{"compound": "PtZn2", "space_group": "Fm-3m, cubic", "method": "DFT-PBE", "computed band gap [eV]": 0.00}
{"compound": "TiZr2O6", "space_group": "Immm, orthorhombic", "method": "MACE-MPA-0 (machine-learned potential)", "lowest zone-center optical phonon frequency (negative if imaginary) [cm⁻¹]": -141.8}
{"compound": "LuTaO4", "space_group": "P-4m2", "method": "DFT (LDA)", "hole eff. mass (directional harmonic avg.) [mₑ]": 1.354}
{"compound": "Sr2TiFeO6", "space_group": "Fm-3m", "system": "on the lattice of Sr2RuFeO6", "method": "MACE-MPA-0 (machine-learned potential)", "Hill-averaged shear modulus GH [GPa]": 65.27, "polycrystalline Young's modulus (Hill) [GPa]": 168.1, "C11 [GPa]": 200.7, "C12 [GPa]": 97.61, "C44 [GPa]": 76.41, "VRH Poisson's ratio": 0.288}
{"compound": "Cu2CoPtAl4", "space_group": "Cmmm", "system": "+2% biaxial strain in the (100) plane, other dimensions held", "method": "DFT-PBEsol", "magnetic moment per atom [μB per atom]": 0.07}
{"compound": "TaGe", "space_group": "F-43m, cubic", "method": "DFT (LDA)", "DOS near EF (about ±0.2 eV) [states/eV per atom]": 0.820, "Fermi-surface average of vF [10⁵ m/s]": 3.884}
{"compound": "Ba4Bi3", "space_group": "I-43d, cubic", "system": "(111) plane strained biaxially by -0.75%", "method": "PW91", "remark": "doubtful", "DOS near EF (about ±0.4 eV) [states/eV per atom]": 0.606}
{"compound": "wurtzite InP", "space_group": "P63mc", "system": "-2% biaxial strain in the (0001) plane", "experiment": "unstrained InP (F-43m): volume = 25.27 Å³/atom (diffraction)", "method": "GFN1-xTB (tight binding)", "average volume per atom [Å^3/atom]": 26.0}